Calculated properties

CsVO3 (space group Pbcm) | LAK | atomic volume 19.3 Å^3/atom; vs expt.: volume 19.11 Å³/atom (diffraction)
PtPr (space group Pnma, No. 62) | optB88-vdW | atomic volume 24.7 Å^3/atom
C15 Ru2La | LAK | atomic volume 20.6 Å^3/atom; vs expt.: volume 19.49 Å³/atom (diffraction)
Zn3P2S8 (space group P-4n2) | optB88-vdW | atomic volume 21.5 Å^3/atom; vs expt.: volume 21.31 Å³/atom (diffraction)
tetragonal U3Si | DFT (r2SCAN) | atomic volume 19.1 Å^3/atom; vs expt.: volume 19.77 Å³/atom (diffraction)
cotunnite-type SnCl2 (space group Pnma) | HSE06+D3 | atomic volume 25.7 Å^3/atom; vs expt.: volume 26.49 Å³/atom (diffraction)
BiTeI (space group P3m1) | vdW-DF2 | atomic volume 43.6 Å^3/atom
sulvanite NbCu3S4 (space group P-43m, No. 215) | AM05 | atomic volume 20.2 Å^3/atom; vs expt.: volume 20.80 Å³/atom (294 K, diffraction)
spinel Si3N4 | rev-vdW-DF2 | atomic volume 8.4 Å^3/atom; vs expt.: Si3N4 (P63/m): volume 10.39 Å³/atom (150 K, diffraction)
monazite LaPO4 | LAK | atomic volume 13.1 Å^3/atom; vs expt.: volume 12.79 Å³/atom (diffraction)
VNaSi2O6 pyroxene | HSEsol | atomic volume 10.5 Å^3/atom; vs expt.: volume 10.67 Å³/atom (296 K, diffraction)
1T-PtS2 (space group P-3m1) | DFT (LDA) | atomic volume 16.6 Å^3/atom; vs expt.: volume 18.26 Å³/atom (diffraction)
bowieite (Rh2S3) | LAK | atomic volume 16.6 Å^3/atom; vs expt.: volume 15.54 Å³/atom (diffraction)
AlB2-type MnB2 | vdW-DF2 | atomic volume 8.0 Å^3/atom; vs expt.: volume 7.92 Å³/atom (diffraction)
3C-SiC (space group F-43m) | hybrid DFT (HSE06) | atomic volume 10.3 Å^3/atom; vs expt.: volume 10.35 Å³/atom (diffraction)
pyrite-type SiAs2 | optB88-vdW | atomic volume 19.2 Å^3/atom; vs expt.: volume 18.21 Å³/atom (diffraction)
EuB6 (space group Pm-3m, No. 221) | hybrid DFT (HSE06) | atomic volume 10.3 Å^3/atom; vs expt.: volume 10.51 Å³/atom (diffraction)
galaxite (Al2MnO4) | r²SCAN+D4 | atomic volume 9.8 Å^3/atom
Tl6SeI4 (space group P4/mnc, No. 128) | r²SCAN0 | atomic volume 39.3 Å^3/atom; vs expt.: volume 37.04 Å³/atom (diffraction)
NiTa2S5 (space group Cmcm, No. 63) | HSEsol | atomic volume 20.1 Å^3/atom
CdSb-type ZnAs | PBE+D3 | atomic volume 19.1 Å^3/atom; vs expt.: volume 19.49 Å³/atom (300 K, diffraction)
Ru2USi2 (space group I4/mmm, No. 139) | HSEsol | atomic volume 16.1 Å^3/atom; vs expt.: volume 17.16 Å³/atom (diffraction)
CsCl-type CsI | r²SCAN0 | atomic volume 49.0 Å^3/atom; vs expt.: volume 47.62 Å³/atom (diffraction)
RhSb3 (space group Im-3) | LAK | atomic volume 26.8 Å^3/atom; vs expt.: volume 24.59 Å³/atom (diffraction)